Simulation summary

BeSeTe₃Zn₃ (space group No. 160) was studied in PET-MAD-S 1.6+D3(BJ) (machine-learned potential), where its cell volume per atom equals 25.3 Å3/atom.

rhombohedral Bi₂Te₃ (-1.5% axial strain in the [112̄0] direction) was studied in HSE06+D3(BJ), where its lowest zone-centre optic mode frequency (negative when imaginary) equals 44.08 1/cm.

Within GGA-PBEsol, titanium niobium tantalum nitride (TiNb₂Ta₂N₅) (space group No. 156) is found to have a compression modulus of 332 GPa.

Within HSE, VPbO2 (space group R-3m) (+1% uniaxial strain along [1-100]) is found to have a density of states within about 0.2 eV of the Fermi energy of 0.099 states/eV per atom, a spin polarization around the Fermi energy of 26.03 %, a max. atomic spin moment ms of 1.678 μ_B, a strain energy of -5.901 meV/atom and a uniaxial stress σ (positive in tension) of -3.159 GPa.

Within GGA-PBEsol, MgS₄TeZn₄ (space group No. 1) is found to have a static relative permittivity of 9.3.

Within HSE, the Ti-Rh compound TiRh₂ (space group No. 65) ((001) biaxial strain, ε = +1%) is found to have a cell volume per atom of 14.2 Å3/atom.

Within HISS, InGaB2As4 (space group Amm2) is found to have a conduction-band effective mass of 0.24 m₀.

Within HSE06+D3, mercury fluoride (HgF) (space group No. 139) (remark: doubtful: two programs disagree under rVV10) is found to have a mean nearest-neighbour (NN) spacing of 2.143 Å, a min. F–1NN distance of 2.143 Å and a first-shell F bond distance (max.) of 2.143 Å.

AtNaO₃ (space group No. 161) was studied in LDA, where its cell volume per atom equals 14.2 Å3/atom.

Within r²SCAN, FeNi3 (space group I4/mmm) (on the lattice of FePd3) is found to have a lowest zone-centre optic mode frequency (negative when imaginary) of -214.4 1/cm.

the Co-Ti-Al compound Co₂TiAl (space group No. 123) was studied in PBEsol+DMFT, where its calculated E_gap equals 0.00 eV.

Within HSEsol, barium vanadium oxide (BaVO₂) (space group No. 166) (remark: not the ground state) is found to have a cell volume per atom of 13.8 Å3/atom.

hafnium titanium carbide (HfTi₂C) (space group No. 65) was studied in PET-OMAD-S (machine-learned potential) (remark: without LO-TO splitting), where its highest-frequency Γ mode without LO–TO splitting equals 658 1/cm.

TaCu3 (space group P4/mmm) was studied in EAM (force field) (remark: doubtful), where its highest zone-center phonon frequency of the computed cell equals 273.5 1/cm.

Within PET-OMat-S (machine-learned potential), As₄B₃In₄Sb₃ (space group No. 160) is found to have a lowest zone-centre optic mode frequency (negative when imaginary) of -39.29 1/cm.

Within HSE, tin silicide (SnSi₇) (space group No. 156) ((0001) biaxial strain, ε = +1.2%) is found to have a calculated minimum vertical band gap of 0.456 eV.

Within MS-PBEl, calcium lanthanum niobium oxide (CaLaNb₂O₆) (space group No. 155) is found to have a cell volume per atom of 13.0 Å3/atom.

Mn₄S₃Te (space group No. 8) was studied in PET-OMat-S (machine-learned potential) (remark: not the ground state), where its formation energy from the elements equals -0.38 eV atom⁻¹.

Within r²SCAN, TaN (space group P-62m) (remark: without LO-TO splitting) is found to have a highest-frequency Γ mode without LO–TO splitting of 696 1/cm.

Sr3CaAu4As4 (space group C2/m) was studied in GGA-PBEsol, where its formation energy from the elements equals -0.92 eV atom⁻¹.

the Ti-Co-Ir-Sn compound TiCoIrSn (space group No. 119) was studied in GGA-PBEsol, where its lowest zone-centre optic mode frequency (negative when imaginary) equals 126.5 1/cm.

Within HSE, Heusler Co₂MnSn (-3% axial strain in the [110] direction) is found to have a magnetic moment per atom of 1.86 μ_B/atom. Experimentally, unstrained Co2MnSn (Fm-3m) has a saturation moment per atom of 1.258 μB (5 K, SQUID magnetometry).

the Sc-Pd-Ru compound Sc₃Pd₂Ru (space group No. 123) was studied in HSE (remark: without LO-TO splitting), where its highest-frequency Γ mode without LO–TO splitting equals 326 1/cm.

SrCaNI (space group P63mc) was studied in HSE, where its calculated minimum vertical band gap equals 3.202 eV.